* ScPdIn₂ (C2/m), (110) face, 11.2-Å-thick slab: r2SCAN work function 3.96 eV
* Bi₂In₂Ga₂Se₉ (C2/m): rev-vdW-DF2 (remark: doubtful: the gap is so narrow that the bands may be crossed or inverted) calculated band gap 0.04 eV
* powellite (CaMoO₄), Ca-site Ir, 1/8 substitution: r2SCAN substitution energy 10.42 eV
* ε-FeSi, Fe-site Sn, 12.5% Sn doping: PBEsol+DMFT largest lasting moment of a d shell in the paramagnet 0.307 μB, largest instantaneous moment of a d shell 1.635 μB
* SrCa₂Zn₃ (P4/mmm), (110) face, 7.8-Å-thick slab: BLYP density of states within about 0.2 eV of the Fermi level 0.666 states/eV per atom
* Zr3TiPt4Pd8 (I4/mmm): HSE06 calculated band gap 0.00 eV
* SbSeCl (R-3m), Pb substituting for Sb, 1 in 8: LDA (remark: doubtful: the cells may differ in a second way, such as a distortion that only some of them made, so their differences needn't come from the stated change) calculated widest gap near the Fermi level 0.466 eV
* Ta2Mo (P-3m1), (10-10) surface, 11.9 Å film: EAM (force field) surface energy 2.44 J/m2
* TiNiSi₄ (C2/m), neutral antisite Ni on the Si sublattice (next to 3 Si and 4 Ti), supercell size: 36 atoms: r2SCAN mean outward shift of the defect site's first shell of neighbours -0.047 Å, largest shift of a host atom 0.121 Å
* Na4CdAs2 (R-3m), (11-20) surface, 10.2 Å film: HISS (remark: doubtful: it includes the strain energy of another functional's geometry) surface energy 0.37 J/m2
* FeGaAl (I4mm), (100) surface, 12.1 Å film: LDA (remark: doubtful) work function 4.48 eV
* Ni5CuAl4 (P4/mmm), (110) surface, 8.1 Å film: optPBE-vdW (remark: doubtful) density of states within about 0.2 eV of the Fermi level 0.528 states/eV per atom
* NiMoO₄ (Cmcm): r2SCAN net magnetic moment 0.33 μB/atom
* La₂Ni₄AsPN₂ (Amm2): MACE-MPA-0 (machine-learned potential) transverse speed of sound in a polycrystal 2.678 km/s, elastic Debye temperature 368.6 K
* NbMoSe4, neutral Nb vacancy in a sheet, 36-atom cell, from the pure elements: r2SCAN+D3(BJ)-ATM formation energy 5.61 eV
* MgPd₅Al₄ (P4/mmm), (110) face, 8.6-Å-thick slab: rev-vdW-DF2 work function 4.61 eV
* Ti₃GeO₈ (P2), neutral vacant O site (site 3 of 4), supercell size: 24 atoms: HISS calculated widest gap near the Fermi level 3.269 eV, calculated gap between filled and empty levels 3.269 eV
* PdAgSn2 (P-3m1), (10-10) surface, 10.8 Å film: HSE06 work function 4.25 eV
* MgFeC₂O₆ (R3̄), Fe-site Cd, 1/4 substitution: AM05 density of states within about 0.4 eV of the Fermi level 0.301 states/eV per atom, spin polarisation near the Fermi level -100 %, net spin moment of the cell 12 μB, largest spin moment on one atom 3.594 μB
* HfSe (I4₁md): HSE06 calculated smallest direct gap 0.266 eV
* Sn₂Pt₃S₂Se₈ (P3m1), neutral native Se interstitial, 45-atom simulation cell, with respect to the elemental phases: PET-OMAD-S (machine-learned potential) (remark: doubtful: it includes the strain energy of another functional's geometry) formation energy 1.14 eV
* Cs₂NaLaBr₂Cl₄ (I4/mmm): SevenNet-l3i5+D3(BJ) (machine-learned potential) highest zone-centre vibration of the computed cell 262.7 cm⁻¹
* BaCdO2 (Pnma), (001) surface, 17.9 Å film: r2SCAN-L (remark: doubtful: it includes the strain energy of another functional's geometry) surface energy 0.92 J/m2
* LuVO₄ (P2/c): HSE06 calculated band gap 3.32 eV; vs experimental value: LuVO4 (I41/amd): optical gap 3.76 eV (at an unstated temperature, by optical absorption, on a single crystal)
* TiNb₃S₈ (P3̄m1): r2SCAN+D3(BJ) density 4.205 g/cm³, mean distance to the nearest neighbour 2.445 Å, lattice constant a 6.743 Å, lattice constant c 5.847 Å, mean distance from Ti to its 6 nearest neighbours 2.429 Å, mean distance from Nb to its 6 nearest neighbours 2.467 Å
* pyrochlore Lu₂Zr₂O₇: optB88-vdW hole mass (harmonic mean over directions) 1.256 m_e
* Co₅NiCu (R3m): PET-OMat-S (machine-learned potential) shear modulus (Hill average) 87.94 GPa, Young's modulus (Hill average) 226.3 GPa, elastic constant C11 329.6 GPa, elastic constant C12 120.6 GPa, elastic constant C13 86.62 GPa, elastic constant C33 345.5 GPa
* PdAg₂ (I4/mmm): r2SCAN volume 16.4 Å³/atom
* Ni₃AuInBi (P3m1), (112̄0) face, 8.8-Å-thick slab: LDA density of states within about 0.2 eV of the Fermi level 0.719 states/eV per atom
* Hf₄Co₇Ge₃Si₃ (R3m), neutral vacant Hf site (12-fold site), supercell size: 34 atoms: r2SCAN density of states within about 0.4 eV of the Fermi level 0.425 states/eV per atom
* La₂Ag₄AlCdIn₂ (P4mm): r2SCAN calculated band gap 0.00 eV
* Sc₃AsS₂ (P3̄m1): LDA density of states within about 0.2 eV of the Fermi level 0.459 states/eV per atom